Simulation summary

At the vdW-DF-cx level, tetragonal SrScSb [No. 129] shows an atomic volume of 29.3 A^3/atom.

At the DFT-LDA level, trigonal Li2BaS2 [No. 164] shows an atomic volume of 21.3 A^3/atom.

At the r2SCANh+SOC level, SrZrP2O8 [P-3m1] shows an atomic volume of 14.0 A^3/atom.

According to SCAN+rVV10, tetragonal Y2Pd2O5 [No. 84] has an atomic volume of 12.3 A^3/atom.

According to HISS, tetragonal Ti3Ag4 [No. 139] has an atomic volume of 17.1 A^3/atom.

According to r2SCAN meta-GGA, monoclinic Cu2SiTe3 [No. 8] has an atomic volume of 26.0 A^3/atom.

At the r2SCAN+rVV10 level, monoclinic Ba2V3O9 [No. 4] (+0.5% biaxial strain in the (001) plane) shows an atomic volume of 14.6 A^3/atom. When unstrained Ba2V3O9 (P21) is measured, the volume is 14.70 Å³/atom (diffraction).

At the mBEEF level, orthorhombic TiHfNbC3 [No. 44] shows an atomic volume of 11.1 A^3/atom.

According to r2SCAN meta-GGA, Sc3NiCu2 [Cmmm] (-3% biaxial strain in the (001) plane) has an atomic volume of 16.0 A^3/atom.

At the r2SCAN meta-GGA level, tetragonal ZrRuRh2B [No. 123] shows an atomic volume of 13.8 A^3/atom.

At the r2SCAN meta-GGA level, monoclinic LuHOSe [No. 11] shows an atomic volume of 15.8 A^3/atom.

According to PET-OMAD-S (machine-learned potential), Sc2GaN3 [C2/m] has an atomic volume of 10.6 A^3/atom.

At the SevenNet-l3i5+D3(BJ) (machine-learned potential) level, orthorhombic B4Se4ClF3 [No. 38] shows an atomic volume of 23.1 A^3/atom.

According to r2SCAN meta-GGA, tetragonal TiNbWAl [No. 99] (at 2.5 GPa) has an atomic volume of 16.2 A^3/atom.

According to DFT (PBEsol), orthorhombic CsAuS [No. 63] has an atomic volume of 32.6 A^3/atom.

According to MACE-MPA-0 (machine-learned potential), paramontroseite vanadium(IV) oxide (+1% biaxial strain in the (001) plane) (remark: doubtful: it relaxed to a cell whose proportions differ from the given one's by over 8%) has an atomic volume of 11.5 A^3/atom. In experiments on unstrained VO2 (Pnma), the volume is 11.21 Å³/atom (diffraction).

According to rVV10, orthorhombic AlSBr [No. 31] has an atomic volume of 25.8 A^3/atom.

At the r2SCAN+rVV10 level, rhombohedral graphite (C) [R-3m] shows an atomic volume of 8.7 A^3/atom. Experimentally, it has a volume of 8.74 Å³/atom (diffraction).

According to EAM (force field), Ta2Co [I4/mcm] (+2% biaxial strain in the (110) plane) has an atomic volume of 16.1 A^3/atom. In the lab, unstrained Ta2Co (I4/mcm) shows a volume of 15.49 Å³/atom (diffraction).

At the r2SCAN meta-GGA level, MnRu2Sb [R-3m] shows an atomic volume of 15.0 A^3/atom.

According to DFT (PBEsol), tetragonal ZrTi2CuO [No. 140] has an atomic volume of 13.9 A^3/atom.

According to r2SCAN meta-GGA, trigonal TaSi2C3 [No. 156] (-1% uniaxial strain along [0001]) has an atomic volume of 11.6 A^3/atom.

At the r2SCAN meta-GGA level, orthorhombic ordered Mg0.5Hg0.5S [No. 59] shows an atomic volume of 19.6 A^3/atom.

At the DFT-LDA level, trigonal YSc4AlN6 [No. 164] shows an atomic volume of 10.9 A^3/atom.

According to r2SCAN meta-GGA, hexagonal zinc telluride [No. 186] (+0.75% biaxial strain in the (10-10) plane) has an atomic volume of 28.9 A^3/atom. In experiments on unstrained ZnTe (P63mc), the volume is 27.59 Å³/atom (diffraction).

At the r2SCAN+D3(BJ) level, monoclinic HgPO2I [No. 11] shows an atomic volume of 20.5 A^3/atom.

At the OFR2 level, tetragonal Hf2N2O [No. 139] shows an atomic volume of 17.1 A^3/atom.

At the DFT (PBEsol) level, trigonal ordered InP0.5As0.5 [No. 156] (+1.2% biaxial strain in the (0001) plane) shows an atomic volume of 27.2 A^3/atom.

According to MS0, FeSi [Pm-3m] (-2% biaxial strain in the (111) plane) has an atomic volume of 9.9 A^3/atom.

At the GAM level, tetragonal ordered AlAs0.5Sb0.5 [No. 115] (-1.5% uniaxial strain along [110]) shows an atomic volume of 27.2 A^3/atom.

According to r2SCAN meta-GGA, tetragonal Ta3Ti5 [No. 123] has an atomic volume of 17.4 A^3/atom.

At the DFT (PBEsol) level, monoclinic ordered Ac2Se1.5S0.5Te [No. 8] shows an atomic volume of 33.8 A^3/atom.